Within HSE, H7 Na5 O18 Se4 (P-1, no. 2) is found to have a theoretical widest gap near the Fermi level of 5.582 eV and a theoretical gap between filled and empty levels of 5.582 eV.

Within HSE06@PBE, gallium monophosphide (GaP) (R-3m, no. 166) is found to have a theoretical widest gap near the Fermi level of 1.411 eV and a theoretical gap between filled and empty levels of 1.411 eV. Experimentally, GaP (zincblende, F-43m) has a band gap of 2.27 eV (300 K, indirect).

The point defect Zn_In (next to 1 As and 3 P) in As3 Ga4 In2 P3 (P1, no. 1) (substitution level 1/6) was studied in GGA-PBEsol, where its theoretical widest gap near the Fermi level equals 0.683 eV and its theoretical gap between filled and empty levels equals 0.000 eV.

Cu substituting for Mn in cubic perovskite RbMnF3 (Pm-3m) (1 in 8) was studied in LDA, where its theoretical widest gap near the Fermi level equals 1.481 eV and its theoretical gap between filled and empty levels equals 0.000 eV.

In2 Mg3 O8 Si1 (P1, no. 1) was studied in GGA-PBEsol (remark: doubtful: it relaxed to a cell whose proportions differ from the given one's by over 8%), where its theoretical widest gap near the Fermi level equals 2.329 eV and its theoretical gap between filled and empty levels equals 2.329 eV.

The point defect V_Y (q = 0) in In1 N4 Sc2 Y1 (P2/m, no. 10) (calculated in a cell of 32 atoms) was studied in HSEsol (remark: doubtful: the moment doesn't fit the electron count, so bands are partly filled on this k-mesh), where its theoretical widest gap near the Fermi level equals 1.662 eV, its theoretical gap between filled and empty levels equals 0.000 eV, its net spin moment of the cell equals 1.999 μB and its largest spin moment on one atom equals 0.323 μB.

Within HSE06@PBE, the point defect Al_In (q = 0) in ordered GaAl0.5In0.5O3 (R3, no. 146) (calculated in a cell of 40 atoms) is found to have a theoretical widest gap near the Fermi level of 4.382 eV and a theoretical gap between filled and empty levels of 4.382 eV.

The point defect V_O (q = 0) in paratellurite (tellurium(IV) oxide) (calculated in a cell of 24 atoms) was studied in GGA-PBE, where its theoretical widest gap near the Fermi level equals 1.404 eV and its theoretical gap between filled and empty levels equals 1.404 eV. Measurements on undoped TeO2 (P41212) find a band gap of 3.58 eV (powder, 295 K, diffuse reflectance).

Within TPSS, the point defect V_O (q = 0) (site 2 of 8) in ordered MgGa0.5Al1.5O4 (Cm, no. 8) (calculated in a cell of 28 atoms) is found to have a theoretical widest gap near the Fermi level of 2.795 eV and a theoretical gap between filled and empty levels of 2.795 eV.

Within r²SCAN, ordered Ga0.25Al0.75N (Cm, no. 8) ((001) biaxial strain ε = +2.4% (a {10-11} plane of the underlying hexagonal structure)) is found to have a theoretical widest gap near the Fermi level of 3.699 eV and a theoretical gap between filled and empty levels of 3.699 eV. Experimentally, Ga0.25Al0.75N (alloy, wurtzite, P63mc) has a band gap of 5.25 eV (film, 300 K, deep-UV photoluminescence).

Within PW91, the point defect Li_Nb (q = 0) in ordered LiTa0.5Nb0.5O3 (R3, no. 146) (calculated in a cell of 40 atoms) is found to have a theoretical widest gap near the Fermi level of 2.662 eV and a theoretical gap between filled and empty levels of 0.000 eV.

The point defect Se_S (q = 0) in Hf1 S1 Se1 (P2_1/m, no. 11) (calculated in a cell of 24 atoms) was studied in HSE06@PBE, where its theoretical widest gap near the Fermi level equals 1.456 eV and its theoretical gap between filled and empty levels equals 1.456 eV.

Within HSE06@PBE, a neutral Sb-on-As antisite (site 2 of 2) in Ga4PAs2Sb (Pmm2) (32-atom cell) is found to have a theoretical widest gap near the Fermi level of 1.010 eV and a theoretical gap between filled and empty levels of 1.010 eV.

Within PBEsol+D3, the point defect Te_S (next to 4 Zn) in ordered Hg0.25Zn0.75S0.5Se0.5 (Pmm2, no. 25) (substitution level 1/8) is found to have a theoretical widest gap near the Fermi level of 0.578 eV and a theoretical gap between filled and empty levels of 0.578 eV.

The point defect F_i (q = 0) in ordered Rb0.5K0.5AlF4 (Cmmm, no. 65) (calculated in a cell of 24 atoms) was studied in GGA-PBEsol, where its theoretical widest gap near the Fermi level equals 6.176 eV and its theoretical gap between filled and empty levels equals 0.954 eV.

The point defect S_Sn (q = 0) (site 3 of 4) in ordered SnS0.25Se1.75 (Pm, no. 6) (calculated in a cell of 24 atoms) was studied in r2SCAN+rVV10, where its theoretical widest gap near the Fermi level equals 0.926 eV and its theoretical gap between filled and empty levels equals 0.926 eV.

Within HSE06@PBE, wurtzite AlN (P63mc) (under +0.75% of biaxial strain in the (0001) plane) is found to have a theoretical widest gap near the Fermi level of 5.366 eV and a theoretical gap between filled and empty levels of 5.366 eV. Measurements on unstrained AlN (wurtzite, P63mc) find a band gap of 6.2 eV (298 K).

Within GGA-PBEsol, the point defect Cl_O (site 1 of 2) in magnesium antimonate (MgSb2O6) (P4_2/mnm, no. 136) (substitution level 1/24) is found to have a theoretical widest gap near the Fermi level of 0.840 eV and a theoretical gap between filled and empty levels of 0.000 eV. As measured, undoped MgSb2O6 (P42/mnm) has a band gap of 4.05 eV (powder, UV-vis diffuse reflectance).

Within GGA-PBE, the point defect Al_Ga (q = 0) in ordered LaGa0.5Al0.5O3 (C2/m, no. 12) (calculated in a cell of 40 atoms) is found to have a theoretical widest gap near the Fermi level of 3.824 eV and a theoretical gap between filled and empty levels of 3.824 eV.

The point defect Cd_Te (q = 0) in cubic cadmium(II) telluride (calculated in a cell of 32 atoms) was studied in PBE+D4 (remark: doubtful: the moment doesn't fit the electron count, so bands are partly filled on this k-mesh), where its theoretical widest gap near the Fermi level equals 0.932 eV and its theoretical gap between filled and empty levels equals 0.000 eV. In the lab, undoped CdTe (F-43m) shows a band gap of 1.44 eV (298 K).

Within HSE, a neutral As-on-Ga antisite (site 2 of 6) in Ga6P5As (P3m1) (36-atom cell) is found to have a theoretical widest gap near the Fermi level of 0.807 eV and a theoretical gap between filled and empty levels of 0.807 eV.

Within GGA-PBE, cubic zirconium oxide sulfide is found to have a theoretical widest gap near the Fermi level of 2.450 eV and a theoretical gap between filled and empty levels of 2.450 eV.

Within HSE06@PBE, the point defect Ge_Si in α-quartz silicon(IV) oxide (P3_221, no. 154) (substitution level 1/9) is found to have a theoretical widest gap near the Fermi level of 7.036 eV and a theoretical gap between filled and empty levels of 7.036 eV. In the lab, undoped SiO2 (α-quartz, P3121) shows a band gap of 8.9 eV.

Within r²SCAN, the point defect Ga_Ge in a sheet of germanium disulphide (GeS2) (dopant: Ga, 25%) is found to have a theoretical widest gap near the Fermi level of 1.862 eV and a theoretical gap between filled and empty levels of 0.000 eV.